Computed values

When the mercury cadmium zinc oxide HgCd2ZnO4 (Pc, #7) is calculated with HSE06, the theoretical smallest direct gap is 0.73 eV and the theoretical E_gap with SO coupling is 0.70 eV.
When Zn3BeO4 (Cm) is calculated with HSE06, the theoretical smallest direct gap is 3.23 eV and the density is 5.30 g/cm³.
When WSeS (Pnnm, #58) is calculated with HSE06, the theoretical smallest direct gap is 2.02 eV and the theoretical E_gap with SO coupling is 1.63 eV. When WSeS (P3m1) is measured, the optical gap is 1.89 eV (film, 1 layer, 4 K, reflectance contrast and photoluminescence). When WSeS (alloy, P63/mmc) is measured, the optical gap is 1.77 eV (1 layer, micro-photoluminescence peak).
When YSbSi2As8Te6 (P3) is calculated with r2SCAN+rVV10, the theoretical smallest direct gap is 1.48 eV.
When Ba9(AsO5)(AsO4)5 (P1, #1) is calculated with HSE06, the theoretical smallest direct gap is 5.76 eV and the theoretical E_gap with SO coupling is 5.70 eV.
We ran HSE06 on the silver nickel vanadium oxide AgNiVO4 (Pnma, #62) and found that its theoretical smallest direct gap is 3.59 eV and its theoretical E_gap with SO coupling is 3.43 eV.
We ran HSE06 on TlGeCl3 (P212121) and found that its theoretical smallest direct gap is 3.79 eV.
When zincblende MgTe is calculated with r2SCAN+rVV10, the theoretical smallest direct gap is 3.10 eV. Experimentally, it has a band gap of 3.4 eV (zincblende, direct, low temperature).
When RbLi4AsI2 (P4/mmm, #123) is calculated with HSE06, the theoretical smallest direct gap is 2.75 eV.
When KNaB2Te2O10 (Pna21, #33) is calculated with HSE06, the theoretical smallest direct gap is 4.32 eV.
When the strontium zinc iridium oxide Sr2ZnIrO6 (I4/m, #87) is calculated with HSE06, the theoretical smallest direct gap is 2.02 eV and the theoretical E_gap with SO coupling is 1.69 eV.
When Bi2Sb3As3O12 (P-1, #2) is calculated with HSE06, the theoretical smallest direct gap is 4.26 eV.
When Mn6Sc2O9 (P-31m) is calculated with HSE06, the theoretical smallest direct gap is 3.77 eV.
When the zinc oxide ZnO (F-43m, #216) is calculated with HSE06, the theoretical smallest direct gap is 2.40 eV. In experiments on ZnO (F-43m), the band gap is 3.27 eV (zinc blende).
When KTaSeS (P63mc, #186) is calculated with HSE06, the theoretical smallest direct gap is 1.72 eV and the theoretical E_gap with SO coupling is 1.17 eV.
We ran r²SCAN on Li3Cd2SbO6 (C2/m, #12) and found that its theoretical smallest direct gap is 2.82 eV.
We ran r²SCAN on the sodium barium bismuth selenide NaBa2BiSe (P63/mmc, #194) and found that its theoretical smallest direct gap is 1.57 eV.
When the strontium zinc oxide SrZnO2 (Pnma, #62) is calculated with r2SCANh, the theoretical smallest direct gap is 3.67 eV, the theoretical E_gap with SO coupling is 3.67 eV, the density is 5.62 g/cm³ and the decomposition energy ΔE_d (compound minus competing phases) is -13 meV/atom. Experiment gives SrZnO2 (Pnma) a band gap of 3.95 eV (nanostructure, optical absorption edge).
We ran HSE06 on MgBe3Te2Se2 (Pmn21) and found that its theoretical smallest direct gap is 3.30 eV.
When (NH4)2Cd(NH3)2(C2O4)Cl2 (P2/c, #13) is calculated with HSE06, the theoretical smallest direct gap is 5.10 eV and the theoretical E_gap with SO coupling is 4.84 eV.
We ran HSE06 on the thallium nickel aluminum bromide TlNiAlBr6 (P-1, #2) and found that its theoretical smallest direct gap is 3.64 eV and its theoretical E_gap with SO coupling is 3.04 eV.
When Mg3Hf4Co4Cu3Sb7 (Imm2) is calculated with r²SCAN, the theoretical smallest direct gap is 0.46 eV.
When the barium molybdenum sulfide Ba5Mo3S11 (Aem2, #39) is calculated with HSE06, the theoretical smallest direct gap is 1.26 eV.
We ran HSE06 on Bi12RhTa2ReO28 (P1, #1) and found that its theoretical smallest direct gap is 2.07 eV, its density is 9.10 g/cm³ and its decomposition energy ΔE_d (compound minus competing phases) is 36 meV/atom.
When PmSmMgSiO6 (P21, #4) is calculated with HSE06 (remark: 4f levels left out), the theoretical smallest direct gap is 6.30 eV and the theoretical E_gap with SO coupling is 6.13 eV.
We ran HSE06 on BeGa2O4 (Pnma) and found that its theoretical smallest direct gap is 5.40 eV, its theoretical E_gap with SO coupling is 5.40 eV, its density is 5.60 g/cm³ and its decomposition energy ΔE_d (compound minus competing phases) is 11 meV/atom.
We ran HSE06 on the indium gallium selenide InGa2Se3 (P-31m, #162) and found that its theoretical smallest direct gap is 1.08 eV and its theoretical E_gap with SO coupling is 1.05 eV.
We ran HSE06 on the copper cadmium oxide Cu2CdO4 (I41/a, #88) and found that its theoretical smallest direct gap is 1.76 eV and its theoretical E_gap with SO coupling is 1.76 eV.
When rhombohedral NdAlO3 is calculated with HSE06 (remark: 4f levels left out), the theoretical smallest direct gap is 5.84 eV.
When Y2MgNSe2F (P-1, #2) is calculated with r²SCAN, the theoretical smallest direct gap is 2.81 eV.
We ran r2SCANh on Ca4ZrN4 (C2/c) and found that its theoretical smallest direct gap is 2.59 eV, its theoretical E_gap with SO coupling is 2.43 eV, its density is 3.43 g/cm³ and its decomposition energy ΔE_d (compound minus competing phases) is 57 meV/atom.
When the copper aluminum oxide CuAlO2 (I-4m2, #119) is calculated with HSE06, the theoretical smallest direct gap is 4.48 eV, the density is 4.03 g/cm³ and the decomposition energy ΔE_d (compound minus competing phases) is 124 meV/atom. Experimentally, CuAlO2 (rhombohedral, R-3m) has a density of 5.104 g/cm³ (X-ray).